Simulation summary

Cd2SiO4 (I4/mmm)
functional: r2SCAN
average volume per atom: 10.4 A^3/atom

ZrV2C (Cmcm)
functional: HISS+SOC
average volume per atom: 12.6 A^3/atom

TlP (I4/m), at 1 GPa
functional: HSE06
average volume per atom: 26.3 A^3/atom

sodium silver oxide (NaAgO₂) (C2/m)
functional: MS-PBEl
average volume per atom: 13.7 A^3/atom

CuGeSb (P2₁3)
functional: r2SCAN
average volume per atom: 19.6 A^3/atom

Cr₄IrRh₃ intermetallic (I4/mmm)
functional: r2SCAN
average volume per atom: 12.7 A^3/atom

Sr4SiGeO8 (F222)
functional: r²SCAN+D3(BJ)-ATM
average volume per atom: 15.4 A^3/atom

gallium aluminum nitride (GaAl₂N₃) (P6₃mc), under an applied pressure of 4 GPa
functional: PBEsol
average volume per atom: 10.6 A^3/atom

silver cadmium iodide (Ag₂CdI₄) (P-42m)
functional: TM
average volume per atom: 36.3 A^3/atom

FeB2 (P63/mmc)
functional: r²SCAN+SOC
average volume per atom: 7.5 A^3/atom
experiment: FeB2 (P6/mmm): volume 8.12 Å³/atom (diffraction)

RhCu2Al3 (Cmmm)
functional: SCAN+rVV10
average volume per atom: 12.7 A^3/atom

ordered SrRu₂Si₀.₅Ge₁.₅ (Amm2)
functional: r2SCAN
average volume per atom: 19.0 A^3/atom

NaCuHgSnSe₄ (I-4), (110)-plane biaxial strain: -2.4%
functional: r2SCAN
average volume per atom: 26.7 A^3/atom

cesium lithium antimonide (CsLi₂Sb) (R-3m)
functional: PBEsol+D3(BJ)
average volume per atom: 29.3 A^3/atom

cadmium hafnium tin oxide (Cd₂HfSnO₆) (R3)
functional: LDA
average volume per atom: 12.2 A^3/atom

silver bismuth oxide (AgBiO₃) (C2/m)
functional: PBEsol
average volume per atom: 15.1 A^3/atom
experiment: AgBiO3 (R-3): volume 14.81 Å³/atom (diffraction)